{"formula": "NaCrSe2", "sg": "P-3m1, trigonal", "xc": "r2SCAN", "maximum local spin moment [Bohr magnetons]": 3.084, "orbital moment of the most magnetic element [Bohr magnetons]": 0.003, "measured": "NaCrSe2 (R-3m): ordered moment 2.3 μB (for Cr, neutron diffraction)"}
{"formula": "Li2ZnGeTe4", "sg": "I-42m, tetragonal", "xc": "SevenNet-l3i5 (machine-learned potential)", "bulk modulus B [GPa]": 27}
{"formula": "SrTiO3", "sg": "Amm2, orthorhombic", "xc": "rigid-ion Morse (force field)", "remark": "doubtful", "volume [Å3/atom]": 12, "measured": "SrTiO3 (Pm-3m): volume 11.91 Å³/atom (diffraction)"}
{"formula": "RbNa2Li3P2", "sg": "R-3m", "xc": "r2SCAN", "elastic constant C33 [GPa]": 52.74, "elastic constant C44 [GPa]": 21.12, "ν (Hill average)": 0.252, "polycrystalline P-wave velocity [km s⁻¹]": 4.617, "transverse sound velocity v_t of the polycrystalline aggregate [km s⁻¹]": 2.659, "elastic Debye temperature θ_D [K]": 307.6}
{"formula": "HgPbZn2Te4", "sg": "C2/m, monoclinic", "xc": "PBEsol", "DOS near E_F (about ±0.2 eV) [states/eV per atom]": 0.338}
{"formula": "C4H7BrINS2", "sg": "Cc, monoclinic", "case": "-4.5% [100] uniaxial strain", "xc": "HSE06+D3", "calculated E_gap [eV]": 3.7}
{"formula": "ScPtPdCu", "sg": "Pmmm, orthorhombic", "xc": "rMS-RPBEl", "E_f [eV atom⁻¹]": -0.8}
{"formula": "Gd3SnC", "sg": "Pm-3m", "xc": "optPBE-vdW", "DOS near E_F (about ±0.2 eV) [states/eV per atom]": 0.655, "spin polarization ratio near the Fermi energy [%]": -30.93, "maximum local spin moment [Bohr magnetons]": 6.831}
{"formula": "CrCoF6", "sg": "R-3, rhombohedral", "xc": "WC", "remark": "doubtful: it includes the strain energy of another functional's geometry", "E_f [eV atom⁻¹]": -2.2}
{"formula": "Ti2MnF9", "sg": "P-3m1, trigonal", "xc": "PBEsol", "calculated E_gap [eV]": 0.0}
{"formula": "Co4Ni3Pt", "sg": "P2/m, monoclinic", "xc": "PBEsol", "E_f [eV atom⁻¹]": 0.0}
{"formula": "B11 TiAg", "sg": "P4/nmm", "case": "+1.6% uniaxial strain along [110], other dimensions held", "xc": "LAK", "remark": "doubtful", "average Fermi velocity [10⁵ m/s]": 4.558}
{"formula": "Pb2CdSn3S6", "sg": "C2/m, monoclinic", "xc": "PET-OMAD-S (machine-learned potential)", "E_f [eV atom⁻¹]": -0.5}
{"formula": "ordered Hf0.5Zr0.5Ta2MoC3", "sg": "Pm, monoclinic", "case": "(010)-plane biaxial strain: +0.75%", "xc": "HSE06", "volume [Å3/atom]": 12}
{"formula": "Ga2TeS", "sg": "P4/mmm", "xc": "revTPSS", "DOS near E_F (about ±0.2 eV) [states/eV per atom]": 0.345, "average Fermi velocity [10⁵ m/s]": 8.951}
{"formula": "NaAl2TaO6", "sg": "R-3, rhombohedral", "xc": "MACE-MPA-0 (machine-learned potential)", "volume [Å3/atom]": 11}
{"formula": "LiBa4Nb3O12", "sg": "Im-3m", "xc": "PBEsol", "isotropic shear modulus μ (Hill approximation) [GPa]": 83.60, "modulus of elasticity (Hill average) [GPa]": 207.2, "elastic constant C11 [GPa]": 239.5, "elastic constant C12 [GPa]": 79.05, "elastic constant C44 [GPa]": 85.91}
{"formula": "C7H11NO5", "sg": "P-1, triclinic", "case": "-2% [010] uniaxial strain", "xc": "rVV10", "volume [Å3/atom]": 9, "measured": "unstrained C7H11NO5 (P-1): volume 9.05 Å³/atom (295 K, diffraction)"}
{"formula": "rhombohedral AgBiSe2", "sg": "R-3m, rhombohedral", "case": "at 3 GPa", "xc": "HSE06", "calculated E_gap [eV]": 0.7, "measured": "AgBiSe2 (P-3m1) at ambient pressure: band gap 0.6 eV (at an unstated temperature)"}
{"formula": "InFeIr2", "sg": "Pm-3m, cubic", "xc": "PBEsol", "mass density [g/cm3]": 15.45, "average nearest-neighbour interatomic distance [Å]": 2.614, "a-axis length [Å]": 6.202}
{"formula": "LiCN", "sg": "Pnma, orthorhombic", "case": "applied [001]–[010] shear of +3.6%", "xc": "PBEsol", "calculated direct gap E_g,dir [eV]": 5.501}
{"formula": "γ-MoC", "sg": "P-6m2", "case": "-2% uniaxial strain along [1-100]", "xc": "r2SCAN", "volume [Å3/atom]": 10}
{"formula": "Y3PBi2", "sg": "P-3m1, trigonal", "xc": "PBEsol", "DOS near E_F (about ±0.2 eV) [states/eV per atom]": 0.239}
{"formula": "NbAu2Zn", "sg": "Fm-3m", "xc": "PBEsol", "E_f [eV atom⁻¹]": -0.1}
{"formula": "K4HClBr2", "sg": "P2/m, monoclinic", "xc": "r2SCAN", "remark": "doubtful", "m_e* [m_e]": 0.82}
{"formula": "palmierite-type Ba3Nb2O8", "sg": "R-3m, rhombohedral", "case": "at 1.5 GPa", "xc": "HSE06", "volume [Å3/atom]": 17, "measured": "Ba3Nb2O8 (R-3m) at ambient pressure: volume 17.29 Å³/atom (diffraction)"}
{"formula": "CrPt2Cd", "sg": "P4/mmm, tetragonal", "case": "+2.4% [110] uniaxial strain", "xc": "r2SCAN", "mean transverse strain ε_trans [%]": -0.777}
{"formula": "CsNaTlBi", "sg": "R3m, rhombohedral", "xc": "r2SCAN", "remark": "doubtful", "m_e* [m_e]": 0.28}
{"formula": "FeGaIn", "sg": "Pmmm", "case": "no spin", "xc": "r2SCAN", "DOS near E_F (about ±0.4 eV) [states/eV per atom]": 0.750}
{"formula": "W5Co", "sg": "Cmmm, orthorhombic", "xc": "PBEsol", "volume [Å3/atom]": 15}
{"formula": "Fe2AlGe", "sg": "Fmm2, orthorhombic", "case": "spin-polarized, FM", "xc": "PBEsol", "DOS near E_F (about ±0.4 eV) [states/eV per atom]": 0.898, "maximum local spin moment [Bohr magnetons]": 0.083}
{"formula": "Fe2GaC", "sg": "P-6m2, hexagonal", "case": "(10-10)-plane biaxial strain: -3%", "xc": "PBEsol", "volume [Å3/atom]": 10}